Calculations on CaRuO$_2$Se (space group P4/mmm) with r²SCAN yield a density of states within about 0.2 eV of the Fermi level of 0.615 states/eV per atom.
With r²SCAN, we obtain for MnCo3Fe8O16 (space group P-4m2) a net moment of 0.92 μB per atom. Experimentally, Co0.75Mn0.25Fe2O4 (alloy, Fd-3m) has a saturation moment per atom of 0.4232 μB (nanostructure, 5 K, SQUID magnetometry to 50 kOe).
With LDA, we obtain for Mo$_4$S$_3$Te$_5$ (space group Pm) a density of states within about 0.4 eV of the Fermi level of 0.390 states/eV per atom.
Calculations on ZnO (space group F-43m) (-1.5% uniaxial strain along [111]) with GGA-PBEsol yield a calculated band gap of 0.56 eV. As measured, unstrained ZnO (zinc blende, F-43m) has a band gap of 3.27 eV.
Calculations on RuCo$_2$NiSi$_8$ (space group P2/m) (under biaxial strain of +0.5% in the (001) plane) with GGA-PBEsol yield a lattice constant a of 6.681 Å, a lattice constant b of 3.820 Å, a lattice constant c of 6.623 Å, a density of 5.259 g/cm³, a mean distance to the nearest neighbour of 2.309 Å and a shortest distance from Co to its first shell of neighbours of 2.267 Å.
Calculations on Ga$_6$P$_5$As (space group Pmm2) with GW (G0W0@PBE) yield a calculated band gap of 1.97 eV.
With LDA, we obtain for Mo2TeS3 (space group Cm) (+3% uniaxial strain along [001], other dimensions held) a mean electron mass of 0.62 electron masses.
Calculations on Ge$_9$Si (space group R3m) with r²SCAN (remark: doubtful: it includes the strain energy of another functional's geometry) yield an energy of formation of 0.01 eV per atom.
With WC, we obtain for RhFe (space group Cmmm) a net moment of 1.59 μB per atom. In the lab, RhFe (CsCl-type, Pm-3m) shows a saturation moment per atom of 1.85 μB (polycrystal, 52.0 at.% Rh; high-temperature ferromagnetic phase, extrapolated to 0 K, magnetization).
With GFN1-xTB (tight binding), we obtain for Co$_2$Ni$_3$Si$_{10}$ (space group I4/mmm) (remark: without LO-TO splitting) a top optical phonon of 372 cm⁻¹.
Calculations on GeSiSb$_2$O (space group Cc) with GGA-PBEsol yield a volume of 23.7 Å³ per atom.
Calculations on β-NbNO (+3% [001] uniaxial strain) with HSE06@PBE yield a calculated smallest direct gap of 3.053 eV. Measurements on NbNO (P21/c) find an optical gap of 2.1 eV (at an unstated temperature, on a film).
Calculations on InGaSb$_2$ (space group P3m1) with GGA-PBEsol yield a volume of 32.1 Å³ per atom.
Calculations on MoGeSi (space group I4mm) (under biaxial strain of -1% in the (001) plane) with GGA-PBE yield a density of states within about 0.2 eV of the Fermi level of 0.149 states/eV per atom, an energy relative to the unstrained cell of 3.887 meV/atom and a mean in-plane stress, positive in tension of -4.311 GPa.
Calculations on Li$_2$TaNbO$_6$ (space group R$\bar{3}$) (under biaxial strain of +2.4% in the (0001) plane) with PBE0@PBE yield a calculated band gap of 5.31 eV.
Calculations on NaCl-type CdS with LDA yield an energy of formation of -0.61 eV per atom. Experiment gives CdS (P63mc) a formation enthalpy of -161.9 kJ/mol (single crystal, 298 K).
Calculations on Cu$_2$ScAlO$_4$ (space group C2/m) (fixed Cu$_2$InAlO$_4$ cell) with GGA-PBE (remark: without LO-TO splitting) yield a top optical phonon of 655 cm⁻¹.
Calculations on Ag5NiSn2 (space group Pmm2) (at 12 GPa) with LDA yield a longest distance from Sn to its first shell of neighbours of 2.909 Å and a change in volume of -7.480 %.
Calculations on Zn$_2$NiO$_3$ (space group P$\bar{3}$m1) (under biaxial strain of -1% in the (0001) plane) with r2SCAN+rVV10 yield a largest spin moment on one atom of 1.628 μB, an energy relative to the unstrained cell of 2.039 meV/atom and a mean in-plane stress, positive in tension of -3.506 GPa.
Calculations on Hf$_2$NiCu (space group Amm2) (under biaxial strain of -0.8% in the (010) plane) with PET-OMat-S (machine-learned potential) yield a volume of 16.5 Å³ per atom.
Calculations on Al2AsSb (space group Pmn21) (-1.5% uniaxial strain along [010]) with GGA-PBEsol (remark: doubtful) yield a mean electronic relative permittivity of 11.11 and a long-wavelength refractive index (mean over directions) of 3.334.
With LDA, we obtain for W3MoS6Se2 (space group P3m1) (+3% uniaxial strain along [11-20]) a calculated smallest direct gap of 0.998 eV.
With GW (G0W0@PBE), we obtain for GeSiO$_4$ (space group I$\bar{4}$) a calculated band gap of 7.70 eV.
Calculations on In2GaN3 (space group Pm) with GFN1-xTB (tight binding) (remark: without LO-TO splitting) yield a top optical phonon of 464 cm⁻¹.
Calculations on ZnSiN$_2$ (space group P3m1) with SevenNet-l3i5 (machine-learned potential) (remark: without LO-TO splitting) yield a top optical phonon of 1016 cm⁻¹.
With PBE+D3(BJ), we obtain for ZrPtS4 (space group P2/m) (+3% uniaxial strain along [010]) a mean electron mass of 0.46 electron masses.
With GGA-PBEsol, we obtain for body-centered cubic Sr a lattice constant a of 4.677 Å, a density of 2.844 g/cm³ and a mean distance to the nearest neighbour of 4.050 Å. Experimentally, Sr (Im-3m) has a = 4.85 Å (γ, cI2) and a density of 2.52 g/cm³ (γ, bcc, high-temperature phase, actual measurement temperature unclear).
With GGA-PBEsol, we obtain for ZrCu$_2$Ag (space group Fm$\bar{3}$m) a volume of 15.3 Å³ per atom.
With GGA-PBE, we obtain for rock-salt SnS (space group Fm-3m) a shear modulus (Hill average) of 31.34 GPa, a Young's modulus (Hill average) of 78.95 GPa, an elastic constant C11 of 132.1 GPa, an elastic constant C12 of 16.14 GPa, an elastic constant C44 of 20.23 GPa and a Poisson's ratio (Hill average) of 0.260. Experiment gives SnS (Pnma) a shear modulus of 23.1 GPa (at room temperature, from the speeds of sound, on a sintered polycrystal), a Young's modulus of 39.6 GPa (ultrasonic pulse echo) and a Poisson's ratio of 0.251 (polycrystal, 97% dense, ultrasonic longitudinal and transverse speeds).
With GGA-PBE, we obtain for SnSiO$_4$ (space group I$\bar{4}$) (fixed GeSiO$_4$ cell) a mean electron mass of 0.55 electron masses.
With PET-MAD-S 1.6 (machine-learned potential), we obtain for AuAlAsI (space group R3m) (under biaxial strain of -0.8% in the (0001) plane) a volume of 27.3 Å³ per atom.
Calculations on GePb$_3$C$_3$Sn (space group Pm) (under biaxial strain of +1% in the (100) plane) with GGA-PBEsol yield a longest distance from Pb to its first shell of neighbours of 2.585 Å and a strain normal to the (100) plane of -0.614 %.